crystal	symmetry	case	measured	functional	remark	result
KMgBi	No. 129	-	-	r²SCAN	-	lowest optical phonon at the zone centre (negative if imaginary) 57.69 cm⁻¹
ordered ZnS0.5Se0.5	No. 156	-	-	GGA-PBEsol	-	lattice constant a 3.882 Å; lattice constant c 19.08 Å; density 4.838 g/cm³; mean distance to the nearest neighbour 2.349 Å; shortest distance from Se to its first shell of neighbours 2.409 Å; longest distance from Se to its first shell of neighbours 2.446 Å
half-Heusler LiInSn	-	-	volume = 24.80 Å³/atom (diffraction)	GGA-PBE	-	volume 26.0 Å³ per atom
Li2PbNAs	No. 123	(001) plane strained biaxially by -0.5%	-	GGA-PBE	-	density of states within about 0.2 eV of the Fermi level 0.565 states/eV per atom; energy relative to the unstrained cell 0.459 meV/atom; mean in-plane stress, positive in tension -0.716 GPa
3C-silicon carbide	-	(001) plane strained biaxially by +3%, remaining dimensions unchanged	-	GGA-PBE	-	energy relative to the unstrained cell 26.98 meV/atom; mean in-plane stress, positive in tension 13.61 GPa
sinoite (disilicon dinitride oxide)	-	(001) plane strained biaxially by +3%, remaining dimensions unchanged	-	LDA	-	lowest optical phonon at the zone centre (negative if imaginary) 187.3 cm⁻¹
BiInGa2O6	No. 164	-	-	GGA-PBEsol	-	hole mass (harmonic mean over directions) 1.998 m_e
ordered Hf0.5Ti0.5O2	No. 115	constrained to the HfSnO4 lattice	-	BLYP	doubtful	mean electron mass 1.13 electron masses
GeSiO4	P21	+3% biaxial strain in the (001) plane	-	LDA	-	longest distance from O to its first shell of neighbours 1.744 Å; strain normal to the (001) plane -0.056 %
YSc2N3	No. 164	[1-100] axis strained uniaxially by -1.6%	-	GGA-PBE	-	energy relative to the unstrained cell 3.385 meV/atom; uniaxial stress, positive in tension -5.286 GPa
Sb	Pm-3m	-	volume = 31.55 Å³/atom (diffraction)	GGA-PBE	-	volume 30.7 Å³ per atom
ordered Ba0.5Sr0.5Zr0.5Ti0.5O3	No. 131	-	-	rigid-ion Morse (force field)	-	bulk modulus 171 GPa
ordered In0.5Ga0.5Se0.75Te0.25	No. 156	sheared by +2.25% between the [1-100] and [0001] axes	-	rev-vdW-DF2	-	energy relative to the unstrained cell 0.401 meV/atom; shear stress 0.197 GPa
Ga3V3As8	P-6	-	-	SevenNet-0 (machine-learned potential)	-	energy of formation 0.01 eV per atom
CoNi5Cu2Al8	No. 65	-	-	SCAN	-	density of states within about 0.4 eV of the Fermi level 0.388 states/eV per atom
Fe6AuSn4	No. 166	-	-	PET-OMat-S (machine-learned potential)	-	elastic constant C11 104.1 GPa; elastic constant C12 62.79 GPa; elastic constant C13 62.19 GPa; elastic constant C33 154.3 GPa; elastic constant C44 1.97 GPa
Pb2Si2CGe3	No. 35	-	-	LDA	-	energy of formation 0.45 eV per atom
ZrNb2TiSi4	Pmm2	at 10 GPa	-	GGA-PBE	-	longest distance from Si to its first shell of neighbours 2.950 Å; change in volume -6.326 %
Al3PAs2	No. 156	-	-	MACE-MPA-0 (machine-learned potential)	-	elastic constant C44 33.07 GPa; Poisson's ratio (Hill average) 0.314; Vickers hardness (empirical estimate) 5.620 GPa; longitudinal speed of sound in a polycrystal 6.518 km/s; transverse speed of sound in a polycrystal 3.394 km/s; elastic Debye temperature 401.0 K
L12 Ag3In	-	[001] axis strained uniaxially by +2%	-	GGA-PBE	doubtful: the k-mesh, or the interpolation on it, may be too coarse	lowest optical phonon at the zone centre (negative if imaginary) 81.13 cm⁻¹
beta-manganese dioxide	-	-	-	LDA	not the ground state; doubtful: the average over energy may be far from the value at the Fermi level itself, and can even change the other way	density of states within about 0.2 eV of the Fermi level 0.251 states/eV per atom; spin polarisation near the Fermi level 91.42 %
cubic perovskite SrFeO3	Pm-3m	-	bulk modulus = 146 GPa	SevenNet-0 (machine-learned potential)	-	bulk modulus 116 GPa
PtNiGeSi	No. 6	under 2.5 GPa	-	GGA-PBEsol	-	volume 13.8 Å³ per atom
isoferroplatinum (Pt3Fe)	-	-	ordered moment = 3.3 μB (Cu3Au type, for Fe, atomically ordered, neutron diffraction)	GGA-PBE	not the ground state	density of states within about 0.2 eV of the Fermi level 1.097 states/eV per atom; spin polarisation near the Fermi level -35.44 %; largest spin moment on one atom 3.206 μB
MnVN2Br2	P-6m2	+1.5% biaxial strain in the (0001) plane, other dimensions held	-	rev-vdW-DF2	-	net moment 0.89 μB per atom
InAl2As3	P3m1	-	-	GGA-PBEsol	-	bulk modulus 66 GPa
fluorite magnesium fluoride	-	-	MgF2 (P42/mnm): band gap = 12.4 eV (reflectance)	HSE06	-	calculated band gap 8.38 eV
Bi3Fe3S8	No. 166	-	-	MACE-MPA-0 (machine-learned potential)	-	bulk modulus 52 GPa
W5Co	No. 65	-	-	r²SCAN+rVV10	-	density of states within about 0.2 eV of the Fermi level 0.597 states/eV per atom; spin polarisation near the Fermi level 8.96 %; largest spin moment on one atom 1.816 μB
HfCd2	No. 194	-	-	GGA-PBE	-	volume 21.2 Å³ per atom
La2YAl3O9	No. 123	-	-	LAK	-	mean electron mass 0.53 electron masses
ordered CsI0.5Br0.5	No. 225	(001) plane strained biaxially by -1.6%	-	GGA-PBEsol	without LO-TO splitting	top optical phonon 74 cm⁻¹